Calculations on NaBiTe2 (space group R-3m, No. 166) with hybrid DFT (HSE06) yield a calculated energy gap of 1.57 eV.
Calculations on TaW3 (space group Immm, No. 71) (biaxially strained by +2% in the (001) plane) with hybrid DFT (HSE06) yield a cell volume per atom of 16.6 Å3/atom.
Calculations on AgRhF4 (space group Cmmm, No. 65) with HSE06+D3(BJ) yield a frequency of the lowest Γ-point optical mode (negative values denote imaginary frequencies) of -27.89 1/cm.
With DFT (LDA), we obtain for TaAgCu4 (space group F-43m, No. 216) an enthalpy of formation of 0.07 eV/atom.
Calculations on SnCl4 (tetrachlorostannane) (space group C2/c, No. 15) (under an applied pressure of 3 GPa) with HSE06+D3(BJ) yield a calculated lowest direct bandgap of 4.440 eV.
With DFT (PBEsol), we obtain for Ni2Ir (space group P-6m2) a frequency of the lowest Γ-point optical mode (negative values denote imaginary frequencies) of 58.74 1/cm.
With DFT (PBEsol), we obtain for Sr2Fe3O5 (space group Cmmm) (remark: doubtful) a frequency of the lowest Γ-point optical mode (negative values denote imaginary frequencies) of 81.36 1/cm.
With LAK, we obtain for TaTiSi4 (space group Amm2, No. 38) a cell volume per atom of 14.7 Å3/atom.
Calculations on CuInGa4O8 (space group F-43m, No. 216) with BEEF-vdW yield a total magnetic moment per atom of 0.01 Bohr magnetons per atom.
With HISS, we obtain for InHCl (space group I4/mmm, No. 139) (under an applied pressure of 2 GPa) a frequency of the lowest Γ-point optical mode (negative values denote imaginary frequencies) of 32.59 1/cm.
Calculations on Hf4Nb4Ni3Pd (space group I4mm, No. 107) with DFT (PBEsol) yield a cell volume per atom of 16.6 Å3/atom.
Calculations on AgHg2BSe4 (space group I-4) (-1.6% biaxial strain in the (001) plane) with DFT (PBEsol) (remark: without LO-TO splitting) yield a maximum zone-center phonon frequency (no LO-TO splitting) of 551 1/cm.
With PET-MAD-S 1.6 (machine-learned potential), we obtain for RhAuCu4 (space group F-43m, No. 216) a modulus of rigidity (Hill average) of 56.86 GPa, a Young's modulus (Voigt–Reuss–Hill average) of 151.7 GPa, a C11 of 207.6 GPa, a C12 of 125.1 GPa, a C44 of 70.52 GPa and a Poisson's ratio ν_H in the Hill approximation of 0.334.
Calculations on TiFe (space group Cmmm) (on the lattice of MnFe) with MACE-MPA-0 (machine-learned potential) (remark: without LO-TO splitting) yield a maximum zone-center phonon frequency (no LO-TO splitting) of 390 1/cm.
With r2SCAN+D3(BJ), we obtain for HfSnPt3Se10 (space group P3m1) (at 1.5 GPa) a cell volume per atom of 21.9 Å3/atom.
With DFT (r2SCAN), we obtain for KLiPdCl6 (space group P312, No. 149) (biaxially strained by -1.6% in the (11-20) plane) a ΔE vs. the undeformed cell of 1.056 meV atom⁻¹ and an average in-plane stress (σ_xx + σ_yy)/2 (tensile > 0) of -0.395 GPa.
Calculations on HfGeO4 (space group I41/a) with TASK yield a calculated energy gap of 5.79 eV.
Calculations on La3Zn2Ge (space group Cmmm, No. 65) with hybrid DFT (HSE06) (remark: without LO-TO splitting) yield a maximum zone-center phonon frequency (no LO-TO splitting) of 155 1/cm.
With SevenNet-l3i5 (machine-learned potential), we obtain for SnSi2C (space group R3m, No. 160) a cell volume per atom of 17.8 Å3/atom.
Calculations on BeZnSe2 (space group I-42d, No. 122) with AM05 (remark: doubtful: it includes the strain energy of another functional's geometry) yield an enthalpy of formation of -0.71 eV/atom.
With r2SCAN+rVV10, we obtain for SrCaIr2Fe2Sn4 (space group C222, No. 21) (remark: not the ground state) a total magnetic moment per atom of 0.60 Bohr magnetons per atom.
With DD-RSH-CAM, we obtain for α-PbO2-type germanium(IV) oxide a calculated lowest direct bandgap of 5.564 eV. As measured, GeO2 (rutile, P42/mnm) has a band gap of 4.68 eV (10 K, optical absorption).
With MACE-MPA-0 (machine-learned potential), we obtain for GeSi8C (space group R3m, No. 160) (under an applied pressure of 4 GPa) a frequency of the lowest Γ-point optical mode (negative values denote imaginary frequencies) of 63.70 1/cm.
Calculations on CaHfN2 (space group I-42d) with DD-RSH-CAM yield a calculated energy gap of 3.94 eV.